Calculated properties

compound  space group  measured  method  average volume per atom [Å^3/atom]
LiNi2MnO4  Cmmm, orthorhombic  -  r2SCAN+U  9
NbTe2  C2/m, monoclinic  -  vdW-DF3-opt2  26
Heusler LuPd2In  Fm-3m, cubic  -  GGA-PBEsol  18
CuS  F-43m, cubic  CuS (P63/mmc): volume 16.82 Å³/atom (55 K, diffraction)  r²SCAN  17
β-Li2TiO3  C2/c  volume 8.86 Å³/atom (diffraction)  r²SCAN  9
Na2Cu2ZrS4  C2/m, monoclinic  -  HSE  19
monoclinic InGaO3  C2/m, monoclinic  InGaO3 (P63/mmc): volume 11.42 Å³/atom (diffraction)  HSE  12
rock-salt LuBi  Fm-3m, cubic  -  r2SCAN+rVV10  29
CsCrSnSe4  Pm  -  r2SCAN+rVV10  30
HfAu2Zn  P4/mmm, tetragonal  -  r²SCAN  17
rock-salt LaAs  -  volume 28.72 Å³/atom (diffraction)  r2SCAN+rVV10  29
InGa2AsTe3  Cm, monoclinic  -  r2SCAN+rVV10  30
YbCd2  P6_3/mmc, hexagonal  -  r²SCAN  24
Pt2Cu2Al  I4/mmm, tetragonal  -  r²SCAN  13
Mg5GeSb2  R-3m  -  r2SCAN+rVV10  24
InTaO3  R-3, rhombohedral  -  HSE  19
K2MoO3(TeO3)  R3m, rhombohedral  -  r²SCAN  16
Na2PtH3  P42/mmc  -  GGA-PBEsol  12
BaCoRuSb2  I-4m2, tetragonal  -  GGA-PBEsol  23
CaZnAl2  Cmcm, orthorhombic  -  r²SCAN  20
K2Ti5C3O4  R-3m, rhombohedral  -  r²SCAN  11
InPoBr  Pmmn, orthorhombic  -  r²SCAN  35
SrSi(PO4)2  P-3  -  r²SCAN  11
Re3Tc  P6_3/mmc, hexagonal  -  DFT-LDA  14